DFT results

Within DFT (PBEsol), strontium hexafluorotitanate (R-3m) (biaxially strained by -2.25% in the (0001) plane) (remark: without LO-TO splitting) is found to have a highest Γ-point phonon frequency of 634 cm-1.

MgZrMn₄ (F-43m) was studied in MACE-MPA-0 (machine-learned potential) (remark: without LO-TO splitting), where its highest Γ-point phonon frequency equals 266 cm-1.

Within PET-OMat-S (machine-learned potential), V2Ni (Fmmm) (+1% biaxial strain in the (010) plane) (remark: without LO-TO splitting) is found to have a highest Γ-point phonon frequency of 271 cm-1.

Within SevenNet-0 (machine-learned potential), AlB2-type ScB2 (P6/mmm) (remark: without LO-TO splitting) is found to have a highest Γ-point phonon frequency of 580 cm-1.

Cd₄ZnSe₅ (I-4m2) was studied in Stillinger-Weber (force field) (remark: without LO-TO splitting), where its highest Γ-point phonon frequency equals 306 cm-1.

Within hybrid DFT (HSE06), L12 TiPd₃ (-1.5% strain applied along the [111] axis) (remark: without LO-TO splitting) is found to have a highest Γ-point phonon frequency of 227 cm-1.

Within PET-MAD-S 1.6 (machine-learned potential), Al₆AsPS₄ (C2/m) (in the Sc₆AsPS₄ lattice) (remark: without LO-TO splitting) is found to have a highest Γ-point phonon frequency of 348 cm-1.

NbMoN (P4/nmm) was studied in DFT (PBEsol) (remark: without LO-TO splitting), where its highest Γ-point phonon frequency equals 591 cm-1.

barium yttrium oxide (Cmcm) was studied in HSE12s (remark: without LO-TO splitting), where its highest Γ-point phonon frequency equals 598 cm-1.

SrIrGe₂ (R-3m) was studied in DFT (PBEsol) (remark: without LO-TO splitting), where its highest Γ-point phonon frequency equals 203 cm-1.

MgCd2Hg2Se5 (I-4m2) (-2.4% uniaxial strain along [110]) was studied in MACE-MPA-0 (machine-learned potential) (remark: without LO-TO splitting), where its highest Γ-point phonon frequency equals 274 cm-1.

Measurements on unstrained SrMoO4 (I41/a) find a highest zone-centre phonon of 886 cm⁻¹ (powder, FT-Raman). Within N12, strontium molybdate (R-3m) (in the SrUO₄ lattice) (remark: without LO-TO splitting) is found to have a highest Γ-point phonon frequency of 746 cm-1.

In experiments on GaSe0.5S0.5 (alloy, layered hexagonal, P63/mmc), the highest zone-centre phonon is 340 cm⁻¹ (Raman spectroscopy). Ga2SeS (P3m1) was studied in MACE-MPA-0+D3(BJ) (machine-learned potential) (remark: without LO-TO splitting), where its highest Γ-point phonon frequency equals 322 cm-1.

Within DFT (PBEsol), CsRbTe (P4/nmm) (biaxially strained by -3% in the (001) plane) (remark: without LO-TO splitting) is found to have a highest Γ-point phonon frequency of 88 cm-1.

Within hybrid DFT (HSE06), VPd (Pmma) (remark: without LO-TO splitting) is found to have a highest Γ-point phonon frequency of 234 cm-1.

Within DFT (PBEsol), Ca₂SeTe (P4/mmm) (remark: without LO-TO splitting) is found to have a highest Γ-point phonon frequency of 215 cm-1.

Ba₄N₂HI (R-3m) was studied in hybrid DFT (HSE06) (remark: without LO-TO splitting), where its highest Γ-point phonon frequency equals 714 cm-1.

Measurements on unstrained CuGaS2 (chalcopyrite, I-42d) find a highest zone-centre phonon of 372 cm⁻¹ (Raman spectroscopy). Within PET-OMat-S (machine-learned potential), chalcopyrite CuGaS2 (I-42d) (-2% uniaxial strain along [110]) (remark: without LO-TO splitting) is found to have a highest Γ-point phonon frequency of 347 cm-1.

Within hybrid DFT (HSE06), Si3GeO8 (Pmmm) (remark: without LO-TO splitting) is found to have a highest Γ-point phonon frequency of 955 cm-1.

Sn2PbSi (P-6m2) (-3% uniaxial strain along [0001], other dimensions held) was studied in DFT (r2SCAN) (remark: without LO-TO splitting), where its highest Γ-point phonon frequency equals 426 cm-1.

Within hybrid DFT (HSE06), In₃Al₂P₃As₂ (R3m) (at 3 GPa) (remark: without LO-TO splitting) is found to have a highest Γ-point phonon frequency of 460 cm-1.

Cu3Au-type Pt₃Sn (biaxially strained by -1% in the (001) plane) was studied in rev-vdW-DF2 (remark: without LO-TO splitting), where its highest Γ-point phonon frequency equals 172 cm-1.

Cs4OBrI (I4mm) was studied in SevenNet-0 (machine-learned potential) (remark: without LO-TO splitting), where its highest Γ-point phonon frequency equals 128 cm-1.

Within rVV10, YHBrI (P6₃mc) (at 2 GPa) (remark: without LO-TO splitting) is found to have a highest Γ-point phonon frequency of 1036 cm-1.